First-principles data

formula  space group  observed  functional  result
ordered Hf0.25Ti1.75N  Imm2, no. 44  -  MACE-MPA-0 (machine-learned potential)  VRH shear modulus G 103.4 GPa; E_VRH 264.6 GPa; Poisson's ratio from the Hill-averaged bulk and shear moduli 0.280; polycrystalline longitudinal elastic wave velocity vl 7.400 km s⁻¹; isotropic aggregate VS 4.094 km s⁻¹; Debye temperature ΘD from the average sound velocity 580.9 K
Y4PtZn2Al  R-3m, no. 166  -  PET-MAD-S 1.6 (machine-learned potential)  VRH shear modulus G 33.37 GPa; E_VRH 86.38 GPa; stiffness matrix element C11 115.0 GPa; stiffness matrix element C12 51.34 GPa; stiffness matrix element C13 42.42 GPa; stiffness matrix element C33 127.8 GPa
Y3IrNi2Al3  P-62m  -  SevenNet-0 (machine-learned potential)  VRH shear modulus G 20.75 GPa; E_VRH 58.01 GPa; stiffness matrix element C11 120.4 GPa; stiffness matrix element C12 74.47 GPa; stiffness matrix element C13 86.13 GPa; stiffness matrix element C33 115.1 GPa
Cu12Al3Sn  P-6m2, no. 187  -  PET-OMat-S (machine-learned potential)  VRH shear modulus G 46.00 GPa; E_VRH 122.8 GPa; highest zone-center phonon frequency of the computed cell 284.7 cm-1; energy relative to the composition-weighted average of Cu3Sn and Cu3Al in their P63/mmc forms 17.93 meV/atom; Poisson's ratio from the Hill-averaged bulk and shear moduli 0.335; polycrystalline longitudinal elastic wave velocity vl 4.894 km s⁻¹
SrCa5O6  C2/m, no. 12  -  MACE-MPA-0 (machine-learned potential)  VRH shear modulus G 72.53 GPa; E_VRH 176.6 GPa; Poisson's ratio from the Hill-averaged bulk and shear moduli 0.217; polycrystalline longitudinal elastic wave velocity vl 7.454 km s⁻¹; isotropic aggregate VS 4.478 km s⁻¹; Debye temperature ΘD from the average sound velocity 602.1 K
Au5Zn2  C2/c, no. 15  -  SevenNet-0 (machine-learned potential)  VRH shear modulus G 9.42 GPa; E_VRH 27.46 GPa; Poisson's ratio from the Hill-averaged bulk and shear moduli 0.458; polycrystalline longitudinal elastic wave velocity vl 2.805 km s⁻¹; isotropic aggregate VS 0.784 km s⁻¹; Debye temperature ΘD from the average sound velocity 103.0 K
ordered FeSi1.25Ge0.75  C2, no. 5  -  PET-OMat-S (machine-learned potential)  VRH shear modulus G 60.12 GPa; E_VRH 155.3 GPa; highest zone-center phonon frequency of the computed cell 462.6 cm-1; energy relative to the composition-weighted average of FeGe2 and FeSi2 in their P42/mnm forms 17.41 meV/atom; Poisson's ratio from the Hill-averaged bulk and shear moduli 0.292; polycrystalline longitudinal elastic wave velocity vl 6.309 km s⁻¹
Sr2B4SnPbS12  P-1, no. 2  -  SevenNet-l3i5+D3(BJ) (machine-learned potential)  VRH shear modulus G 12.49 GPa; E_VRH 33.36 GPa; highest zone-center phonon frequency of the computed cell 914.8 cm-1; energy relative to the composition-weighted average of SrB2PbS6 and SrB2SnS6 in their R-3 forms -5.309 meV/atom; Poisson's ratio from the Hill-averaged bulk and shear moduli 0.336; polycrystalline longitudinal elastic wave velocity vl 3.828 km s⁻¹
SrCaGa2  Amm2  -  PET-OMat-S (machine-learned potential)  VRH shear modulus G 20.68 GPa; E_VRH 50.42 GPa; Poisson's ratio from the Hill-averaged bulk and shear moduli 0.219; polycrystalline longitudinal elastic wave velocity vl 3.864 km s⁻¹; isotropic aggregate VS 2.318 km s⁻¹; Debye temperature ΘD from the average sound velocity 249.0 K
NbCoNiAl  F-43m  -  PET-OMat-S (machine-learned potential)  VRH shear modulus G 32.93 GPa; E_VRH 93.35 GPa; stiffness matrix element C11 201.0 GPa; stiffness matrix element C12 181.8 GPa; stiffness matrix element C44 70.13 GPa; Poisson's ratio from the Hill-averaged bulk and shear moduli 0.417
MgV2O2F8  C2/m  -  rVV10  VRH shear modulus G 9.41 GPa; E_VRH 25.00 GPa; Poisson's ratio from the Hill-averaged bulk and shear moduli 0.329
Ga2AsBi  I-42d, no. 122  -  PBEsol  VRH shear modulus G 29.38 GPa; E_VRH 74.42 GPa; stiffness matrix element C11 81.36 GPa; stiffness matrix element C12 38.44 GPa; stiffness matrix element C13 39.79 GPa
CsBiSTe  R3m, no. 160  -  HSE06  VRH shear modulus G 16.58 GPa; E_VRH 42.29 GPa; stiffness matrix element C11 54.50 GPa; stiffness matrix element C12 18.72 GPa; stiffness matrix element C13 19.97 GPa; stiffness matrix element C33 55.90 GPa
thortveitite (Sc2Si2O7)  C2/m  Young's modulus = 229 GPa (beta (type C), ceramic, 300 K, nanoindentation)  SevenNet-l3i5 (machine-learned potential)  VRH shear modulus G 69.77 GPa; E_VRH 182.8 GPa; Poisson's ratio from the Hill-averaged bulk and shear moduli 0.310; polycrystalline longitudinal elastic wave velocity vl 8.765 km s⁻¹; isotropic aggregate VS 4.602 km s⁻¹; Debye temperature ΘD from the average sound velocity 672.6 K
CdGa2GeO6  C2/c, no. 15  -  MACE-MPA-0+D3(BJ) (machine-learned potential)  VRH shear modulus G 40.41 GPa; E_VRH 106.5 GPa; Poisson's ratio from the Hill-averaged bulk and shear moduli 0.317; polycrystalline longitudinal elastic wave velocity vl 5.310 km s⁻¹; isotropic aggregate VS 2.747 km s⁻¹; Debye temperature ΘD from the average sound velocity 389.0 K
Zr3Ir2RhGa3  P-62m, no. 189  -  PET-OMat-S (machine-learned potential)  VRH shear modulus G 66.52 GPa; E_VRH 174.6 GPa; stiffness matrix element C11 254.6 GPa; stiffness matrix element C12 115.6 GPa; stiffness matrix element C13 126.5 GPa; stiffness matrix element C33 172.6 GPa